rocksalt nickel monoxide; BEEF-vdW, with its ensemble's spread; E_form -0.7 eV per atom [experiment: formation enthalpy -244 kJ/mol, or -1.26 eV/atom (298 K)]
Mn3B4 (space group Immm), on the r2SCAN structure; RPA; cohesive energy (E_c) 4.60 eV per atom
alpha-BaZn2As2 (space group Pnma); revPBE+D3; a-axis lattice constant 9.839 Å; lattice constant b 4.188 Å; unit-cell edge length c 10.819 Å [experiment: a = 10.01, b = 4.246, c = 10.91 Å (diffraction, on the paper's own axes)]
perovskite lanthanum rhodium oxide; PBE0; calculated energy band gap 2.9 eV [experiment: band gap 1.35 eV]
rutile zinc difluoride; r2SCAN+rVV10; volume 11 Å3/atom [experiment: volume 11.56 Å³/atom (293 K, diffraction)]
TlSe-type thallium indium telluride; LAK; E_form -0.5 eV per atom
SrO2 (space group I4/mmm); SCAN; E_form -2.1 eV per atom [experiment: formation enthalpy -633.6 kJ/mol, or -2.189 eV/atom (298 K, Kubaschewski thermochemical tables)]
2-MnP4 (space group P-1); PBEsol; a-axis lattice constant 5.060 Å; lattice constant b 5.769 Å; unit-cell edge length c 5.809 Å; α 107.40 °; beta 115.88 °; angle between the a and b axes 93.88 ° [experiment: a = 5.861, b = 5.104, c = 5.836 Å (diffraction, on the paper's own axes)]